DFT results

At the SevenNet-0 (machine-learned potential) level, PuRhGa (P-62m) (remark: not the ground state; doubtful: it relaxed to a cell whose proportions differ from the given one's by over 8%) shows an energy of formation of -0.16 eV/atom.
According to GGA-PBEsol, La3TaS7 (Cmcm) has a computed smallest direct gap of 0.857 eV.
At the HSE level, CdHg3MgSe5 (Imm2) (under an applied pressure of 4.5 GPa) shows a reflectance at 589 nm of 23.67 %, a refractive index at 589 nm of 2.813 and an extinction coefficient at 193 nm of 1.522.
According to GGA-PBEsol, Pb2CGe (R3m) has a volume of 24.8 Å³/atom.
According to HSE, BaNaAlF6 (P312) (at 1.5 GPa) has a volume of 15.1 Å³/atom. Measurements on BaNaAlF6 (Pna21) at ambient pressure find a volume of 13.93 Å³/atom (diffraction).
At the HSEsol level, ScFe2AlO6 (P4/mmm) shows a largest spin moment on one atom of 3.890 μB.
According to LC-ωPBE, C6H8Al2O4 (P-1) (at 4.5 GPa) has a computed band gap of 8.72 eV.
According to r²SCAN, WAl5 (R32) ((10-10)-plane biaxial strain: -2%) has a lattice constant c of 12.86 Å, a density of 5.988 g/cm³, a mean distance to the nearest neighbour of 2.672 Å, a shortest distance from W to its first shell of neighbours of 2.675 Å, a longest distance from W to its first shell of neighbours of 2.869 Å and a strain normal to the (10-10) plane of 1.466 %. Experimentally, unstrained WAl5 (δ, hexagonal MoAl5-type) has a density of 5.71 g/cm³ (X-ray).